According to r²SCAN, double perovskite Ba2YSbO6 in Fm-3m, no. 225 has a formation enthalpy of -2.95 eV per atom.

According to r²SCAN, Ho6NiBi2 in P-62m, no. 189 has a formation enthalpy of -0.61 eV per atom.

At the r²SCAN level, Ga2AsSe in P4/mmm, no. 123 shows a formation enthalpy of -0.26 eV per atom.

At the r²SCAN level, ZrB12 in Fm-3m, no. 225 shows a formation enthalpy of -0.23 eV per atom.

According to r²SCAN, LiDyPd6O8 in Pm-3, no. 200 has a formation enthalpy of -1.26 eV per atom.

According to r²SCAN, Sc36Ru24Zn12C in Fmmm, no. 69 (treated as non-magnetic) has a formation enthalpy of -0.56 eV per atom.

According to r2SCAN+rVV10, ordered CdTe0.2S0.8 in I-4m2, no. 119 has a formation enthalpy of -0.71 eV per atom.

According to r²SCAN, Ag2MgO4 in I4_1/a, no. 88 has a formation enthalpy of -0.86 eV per atom.

According to r²SCAN, Fe3Co4Ga in P4/mmm, no. 123 has a formation enthalpy of -0.24 eV per atom.

At the r2SCAN+rVV10 level, ε-GaSe shows a formation enthalpy of -0.68 eV per atom. Experiment gives it a formation enthalpy of -159 kJ/mol (298 K).

At the r2SCAN+rVV10 level, PtIn in P6/mmm shows a formation enthalpy of -0.58 eV per atom.

According to r²SCAN, Sc7In8NbF48 in R-3, no. 148 has a formation enthalpy of -3.45 eV per atom.